formula	space group	case	functional	remark	formation energy per atom [eV per atom]	lab value
VMo$_{4}$	Fmmm	-	PET-OMAD-S (machine-learned potential)	-	-0.05	-
LiAlSn$_{2}$O$_{6}$	Pmm2	-	SevenNet-l3i5 (machine-learned potential)	-	-1.74	-
K$_{3}$ClBr$_{2}$	P3m1	P3m1 order with 12% unlike pairs	PET-OMAD-S (machine-learned potential)	-	-1.86	-
SnNb2S6	P-3m1	-	rev-vdW-DF2	-	-0.94	-
aluminum monoxycarbide (Al$_{2}$CO)	P$\bar{6}$m2	-	DFT-LDA	doubtful: it includes the strain energy of another functional's geometry	-1.32	-
NbReS$_{4}$	P$\bar{6}$m2	-	rVV10	-	-0.79	-
TiMn$_{3}$O$_{6}$	R3	-	GGA-PBEsol	-	-2.05	-
BiSbSe$_{2}$Te	R3m	-	PBEsol+D3(BJ)	-	-0.23	-
SnSi$_{9}$	I$\bar{4}$	-	r²SCAN	-	0.04	-
alpha-cesium monoantimonide	-	-	r²SCAN	-	-0.61	-
LaRhGe$_{3}$	I4mm	-	GGA-PBE	doubtful: it includes the strain energy of another functional's geometry	-0.70	-
Sc$_{2}$Fe$_{2}$N$_{3}$Cl$_{3}$	P$\bar{6}$m2	-	r²SCAN	not the ground state; doubtful: it includes the strain energy of another functional's geometry	-0.90	-
ZrSiC$_{2}$	P3m1	P3m1 order with 12% unlike pairs	WC	doubtful: it includes the strain energy of another functional's geometry	-0.11	-
MgZnSe$_{2}$	R$\bar{3}$m	-	r²SCAN	doubtful: it includes the strain energy of another functional's geometry	-0.97	-
Pb2FeMoO6	C2/m	-	PBE+U	-	-1.72	-
W$_{3}$VS$_{4}$Se$_{4}$	P$\bar{6}$m2	-	r²SCAN+rVV10	doubtful: it includes the strain energy of another functional's geometry	-0.80	-
HfSnS$_{4}$	-	2D form	AM05	-	-0.89	-
HfTiO4	Cmmm	-	r²SCAN	-	-3.51	HfTiO4 (orthorhombic alpha-PbO2 type, disordered, Pbcn): formation enthalpy = -2034 kJ/mol (powder, 298 K, oxide-melt solution calorimetry with tabulated oxide enthalpies)
TaW$_{2}$Mo$_{2}$	Cm	-	PET-MAD-S 1.6 (machine-learned potential)	-	-0.08	-
PbHgSSe	Pmm2	-	PET-MAD-S 1.6 (machine-learned potential)	-	-0.36	-
Mo$_{2}$SiGe$_{3}$	Amm2	-	r²SCAN	doubtful: it includes the strain energy of another functional's geometry	-0.17	-
ScAgSe$_{2}$	P2$_{1}$2$_{1}$2$_{1}$	-	DFT-LDA	doubtful: it includes the strain energy of another functional's geometry	-1.05	-
TiCrC	R3m	-	WC	-	-0.40	-
PtPd$_{2}$IrSi$_{4}$	Pm	-	LAK	doubtful: it includes the strain energy of another functional's geometry	-0.51	-